{"compound": "HfTiV₂Ge₂", "space_group": "Cmmm", "method": "optPBE-vdW", "remark": "doubtful: it includes the strain energy of another functional's geometry", "energy relative to the I4mm order [meV/atom]": 2.020}
{"compound": "NbAu₂", "space_group": "P6/mmm", "system": "biaxially strained by -1.5% in the (112̄0) plane", "expt.": "unstrained NbAu2 (P6/mmm): volume 16.69 Å³/atom (diffraction)", "method": "PBEsol", "volume [Å³/atom]": 16.5}
{"compound": "InGaNSb", "space_group": "P3m1", "method": "LAK", "remark": "doubtful: the k-mesh, or the interpolation on it, may be too coarse", "density of states within about 0.2 eV of the Fermi level [states/eV per atom]": 0.264}
{"compound": "15R-ZnS", "system": "+0.75% shear, axes [11̄00] and [112̄0]", "expt.": "unstrained ZnS (phase not stated): hole mass 0.57 m_e (average weighted mass)", "method": "WC", "hole mass (harmonic mean over directions) [m_e]": 0.409, "energy relative to the unstrained cell [meV/atom]": 0.116, "shear stress [GPa]": 0.259}
{"compound": "C4H12F4O2Te2Ge2", "space_group": "P-1", "system": "at 4.5 GPa", "method": "r²SCAN+rVV10", "density [g/cm³]": 3.720, "mean distance to the nearest neighbour [Å]": 1.385, "mean distance from the Ge site to its 2 nearest neighbours [Å]": 1.842}
{"compound": "Ta₂WB₆", "space_group": "R3̄m", "system": "uniaxial [112̄0] strain of -2%", "method": "PBEsol", "volume [Å³/atom]": 8.9}
{"compound": "Zr₄NiGaN₂", "space_group": "P6̄m2", "method": "r2SCAN", "volume [Å³/atom]": 15.5}
{"compound": "Sc₃AlN₄", "space_group": "P2₁/m", "method": "SevenNet-0 (machine-learned potential)", "volume [Å³/atom]": 10.7}
{"compound": "Ni₂Cu₂InSn", "space_group": "P6̄m2", "method": "SOGGA", "density of states within about 0.2 eV of the Fermi level [states/eV per atom]": 0.343}
{"compound": "WCo2", "space_group": "Fd-3m", "system": "no spin", "method": "AM05", "density of states within about 0.2 eV of the Fermi level [states/eV per atom]": 1.642}
{"compound": "ZrNi2Si2", "space_group": "I4/mmm", "expt.": "volume 13.61 Å³/atom (diffraction)", "method": "MS1", "volume [Å³/atom]": 13.5}
{"compound": "C12H10Cl2HgN2O4", "space_group": "P-1", "expt.": "volume 11.63 Å³/atom (298 K, diffraction)", "method": "HSE06+D3", "volume [Å³/atom]": 11.4}
{"compound": "Cr6PdGa", "space_group": "Pm-3", "method": "MS-B86bl", "calculated band gap [eV]": 0.00}
{"compound": "Ta₄Te₇S", "space_group": "Pm", "system": "biaxially strained by +4.5% in the (001) plane", "method": "TASK", "density of states within about 0.4 eV of the Fermi level [states/eV per atom]": 0.480}
{"compound": "Sc₅Fe₄Ga", "space_group": "P4/mmm", "method": "vdW-DF2", "remark": "doubtful", "density of states within about 0.2 eV of the Fermi level [states/eV per atom]": 1.079}
{"compound": "W4SeTe7", "space_group": "Pm", "system": "+1.6% uniaxial strain along [100]", "method": "r²SCAN+rVV10", "longest distance from Te to its first shell of neighbours [Å]": 2.756, "mean transverse strain [%]": -0.314}